| Formula | Space group | Case | Method | Computed band-gap energy [eV] | experiment |
|---|---|---|---|---|---|
| TaW2Mo2C5 | P3m1 | at 4.5 GPa | DFT-PBEsol | 0.00 | - |
| ordered NiSe$_{0.5}$Te$_{0.5}$ | - | sheet | DFT-HSE06 | 0.00 | - |
| HfSiO$_{4}$ | #141 | - | DFT-r2SCAN | 6.00 | HfSiO4 (amorphous): band gap 6.0 eV |
| ordered GaTe$_{0.5}$Se$_{0.25}$S$_{0.25}$ | #6 | - | DFT-PBE | 0.81 | - |
| BaPbZr$_{2}$O$_{6}$ | #25 | (001) in-plane biaxial strain of +1% | HSE06@PBE | 4.79 | - |
| ordered BaTi$_{0.5}$Zr$_{0.5}$O$_{3}$ | #123 | - | SCAN | 2.71 | BaTi0.5Zr0.5O3 (alloy, Pm-3m): band gap 3.3 eV (diffuse reflectance) |
| ZnTe | - | (110) in-plane biaxial strain of +1% | HSE06@PBE | 2.08 | unstrained ZnTe (zinc blende, F-43m): band gap 2.25 eV |
| cinnabar HgTe | - | at 1 GPa | DFT (LDA) | 0.15 | HgTe (zincblende, F-43m) at ambient pressure: band gap 0.0 eV (298 K, zero-gap, direct) |
| ordered Sr$_{0.5}$Ca$_{0.5}$ZrO$_{3}$ | #123 | - | DFT (LDA) | 3.31 | - |
| ordered Ge$_{1.5}$Si$_{1.5}$N$_{4}$ | #6 | under uniaxial strain of +0.75% in the [100] direction | HSE06@PBE | 4.82 | - |
| ordered Y$_{3}$Sc$_{0.5}$Ga$_{0.5}$N$_{4}$ | #12 | under uniaxial strain of -3% in the [010] direction | DFT-PBEsol | 0.21 | - |
| CuSbPCl | #156 | (0001) in-plane biaxial strain of -0.75% | PBE+D3(BJ) | 0.40 | - |
| NbP2 | C2/m | - | DFT-PBEsol | 0.00 | - |
| AgCd$_{2}$CCl | #123 | +0.75% shear, axes [100] and [001] | B3LYP | 1.91 | - |
| PbSnO2 | - | sheet, +2% uniaxial strain in its plane, at right angles to a shortest lattice vector | DFT-HSE06 | 3.25 | - |
| InGa$_{2}$AuSb$_{4}$ | #25 | - | DFT-PBEsol | 0.00 | - |